Simulation summary

A two-dimensional (2D) nanosheet of GeSe (bilayer, parallel stacking, Ge over Ge) was studied in GGA-PBE, where its calculated electronic band gap equals 1.17 eV.
LaScO3 [P63/mmc] was studied in HSE06, where its calculated electronic band gap equals 4.91 eV. When LaScO3 (Pnma) is measured, the band gap is 6.0 eV (onset of optical conductivity).
orthorhombic CaBr₂ was studied in GLLB-SC, where its calculated electronic band gap equals 8.23 eV.
ordered Al₀.₅Ga₀.₅N [P3m1, No. 156] (m/n superlattice, m = 3, n = 3) was studied in HSE06@PBE, where its calculated electronic band gap equals 3.71 eV.
Within GGA-PBEsol, ordered In₀.₅Ga₀.₅Sb [P3m1, No. 156] (m/n superlattice, m = 2, n = 2) is found to have a calculated electronic band gap of 0.00 eV. Measurements on In0.5Ga0.5Sb (alloy, F-43m) find a band gap of 0.43 eV.
A two-dimensional (2D) nanosheet of NiClBr (180°-twisted bilayer, Cl-on-Cl stacking) was studied in MS2, where its calculated electronic band gap equals 1.76 eV.
A two-dimensional (2D) nanosheet of ordered GaSe₀.₅S₀.₅ (bilayer, parallel stacking, Se over S) was studied in PBE+D3(BJ), where its calculated electronic band gap equals 1.80 eV.
Within r2SCAN+D3(BJ)-ATM, a two-dimensional (2D) nanosheet of Y₂Te₂Se (bilayer, parallel stacking, Te over Te) is found to have a calculated electronic band gap of 1.26 eV.
RbYF₄ [R3̄m, No. 166] was studied in HSE06@PBE, where its calculated electronic band gap equals 9.27 eV.
2H-CuInO₂ was studied in LDA, where its calculated electronic band gap equals 0.33 eV.
Within LAK, KSnP [P6₃mc, No. 186] is found to have a calculated electronic band gap of 1.32 eV.
Within r²SCAN, NbO₂F [P4/mmm, No. 123] is found to have a calculated electronic band gap of 1.39 eV. In the lab, NbO2F (alloy, Pm-3m) shows a band gap of 3.2 eV.
Within GGA-PBEsol, HfMoV₂O₈ [C222, No. 21] (m/n superlattice, m = 1, n = 1) is found to have a calculated electronic band gap of 0.00 eV.
Within LDA (VWN), MgCu2-type ZrFe₂ is found to have a calculated electronic band gap of 0.00 eV.
A two-dimensional (2D) nanosheet of BiSbTe₃ (180°-twisted bilayer with Te directly above non-interfacial Te) was studied in HSEsol, where its calculated electronic band gap equals 0.75 eV.
Within vdW-DF-cx, 3R-MoSe₂ is found to have a calculated electronic band gap of 0.72 eV. When MoSe2 (3-layer polytype, R3m) is measured, the optical gap is 1.51 eV (nanostructure, 2 layers, photoluminescence).
Ba2ZrPbO6 [P4/mmm] (1 + 1 superlattice) was studied in LDA (VWN), where its calculated electronic band gap equals 0.22 eV.
Within HSE06, NaLiAl2S4 [P3m1] (1 + 1 superlattice) is found to have a calculated electronic band gap of 1.28 eV.
HfTiO4 [I-4m2] (1 + 1 superlattice) was studied in HSEsol, where its calculated electronic band gap equals 3.67 eV. Measurements on HfTiO4 (orthorhombic, Pbcn) find an optical gap of 3.42 eV (film, annealed, indirect allowed transition, XPS Hf:Ti 0.38:0.62, optical absorption).
Within PBE+D3(BJ), a sheet of InBiPBr (two layers, turned 180°, Bi over Br) is found to have a calculated electronic band gap of 0.00 eV.
A sheet of BiSbSe2Te (two layers, turned 180°, Se over Te) was studied in PBE+D3, where its calculated electronic band gap equals 0.65 eV.
ordered CdTe₀.₅Se₀.₅ [P6₃mc, No. 186] was studied in r²SCAN, where its calculated electronic band gap equals 0.64 eV.
ordered Ti₂Al₀.₅Ga₀.₅C [P6̄m2, No. 187] (m/n superlattice, m = 1, n = 1) was studied in RPBE, where its calculated electronic band gap equals 0.00 eV.
Within HSE06@PBE, ordered W₀.₅Mo₀.₅S₂ [P6̄m2, No. 187] is found to have a calculated electronic band gap of 1.29 eV. Measurements on W0.5Mo0.5S2 (alloy, P63/mmc) find a band gap of 1.4 eV (photoluminescence at ambient conditions).